[hybrid DFT (HSE06)] Sc5Co2As [Fmmm], Ge substituting for As, 1 in 4: electronic DOS in a window of about ±0.4 eV centered on the Fermi energy = 0.690 states/eV per atom
[hybrid DFT (HSE06)] Sr3Mn2FeO9 [P3m1], Mn_Sr[0] defect (site 3 of 3), 45 atoms per supercell: electronic DOS in a window of about ±0.4 eV centered on the Fermi energy = 0.109 states/eV per atom, degree of spin polarisation around EF = 83.30 %, net spin magnetisation per cell = 17 μB, highest spin magnetic moment among all atomic sites = 3.910 μB
[TM] Ni3AuIn2 [P-6m2], In_Ni[0] defect, 36 atoms per supercell: electronic DOS in a window of about ±0.4 eV centered on the Fermi energy = 0.601 states/eV per atom
[DFT (r2SCAN)] Mg3ZrAu2 [Pmc2_1], Au_Mg[0] defect (next to 5 Au, 4 Mg and 4 Zr), 24 atoms per supercell: electronic DOS in a window of about ±0.4 eV centered on the Fermi energy = 0.459 states/eV per atom
[DFT (LDA)] Ge3Si3C4 [C2], Sb substituting for Si (site 3 of 3), 1 in 15: electronic DOS in a window of about ±0.4 eV centered on the Fermi energy = 0.115 states/eV per atom
[PBEsol+SOC] β-Mn-type Mo3Al2C, Fe_Mo defect, sublattice concentration 1/12: electronic DOS in a window of about ±0.4 eV centered on the Fermi energy = 0.661 states/eV per atom, net spin magnetisation per cell = 2.329 μB, highest spin magnetic moment among all atomic sites = 1.940 μB, maximum absolute local orbital moment = 0.062 μB
[hybrid DFT (HSE06)] V13W3 [Amm2], Nb_W defect (next to 12 V and 2 W), sublattice concentration 1/6: electronic DOS in a window of about ±0.4 eV centered on the Fermi energy = 1.148 states/eV per atom
[vdW-DF-cx] ZnC [P6_3/mmc]: electronic DOS in a window of about ±0.4 eV centered on the Fermi energy = 0.146 states/eV per atom
[DFT (PBEsol)] Pt3AgCu2Al2 [Pmmm], Al_Cu[0] defect, 32 atoms per supercell: electronic DOS in a window of about ±0.4 eV centered on the Fermi energy = 0.276 states/eV per atom
[AM05] FeAl [Pm-3m]: electronic DOS in a window of about ±0.4 eV centered on the Fermi energy = 1.164 states/eV per atom, degree of spin polarisation around EF = -57.58 %, highest spin magnetic moment among all atomic sites = 0.702 μB [measured: ordered moment = 0 μB (for Fe)]
[r²SCAN+SOC] W4PtCuAl10 [Fmmm]: electronic DOS in a window of about ±0.4 eV centered on the Fermi energy = 0.286 states/eV per atom
[WC] RuCoPbO6 [P312], Va_O[0] defect, 27 atoms per supercell: electronic DOS in a window of about ±0.4 eV centered on the Fermi energy = 0.615 states/eV per atom, degree of spin polarisation around EF = 0.43 %, net spin magnetisation per cell = 4.301 μB, highest spin magnetic moment among all atomic sites = 0.781 μB
[DFT (r2SCAN)] Ti3S [Cmcm]: electronic DOS in a window of about ±0.4 eV centered on the Fermi energy = 0.736 states/eV per atom
[DFT (PBEsol)] NbCrPt6 [P4/mmm], V substituting for Cr, 1 in 4: electronic DOS in a window of about ±0.4 eV centered on the Fermi energy = 0.797 states/eV per atom, degree of spin polarisation around EF = 55.22 %, net spin magnetisation per cell = 12.47 μB, highest spin magnetic moment among all atomic sites = 3.324 μB
[rev-vdW-DF2+SOC] Sc2VRh5B2 [P4/mbm], Zr substituting for V, 1 in 4: electronic DOS in a window of about ±0.4 eV centered on the Fermi energy = 0.537 states/eV per atom, net spin magnetisation per cell = 2.442 μB, highest spin magnetic moment among all atomic sites = 0.927 μB, maximum absolute local orbital moment = 0.032 μB
[DFT (r2SCAN)] Ca2Cu3NiAs4 [P-4m2]: electronic DOS in a window of about ±0.4 eV centered on the Fermi energy = 0.388 states/eV per atom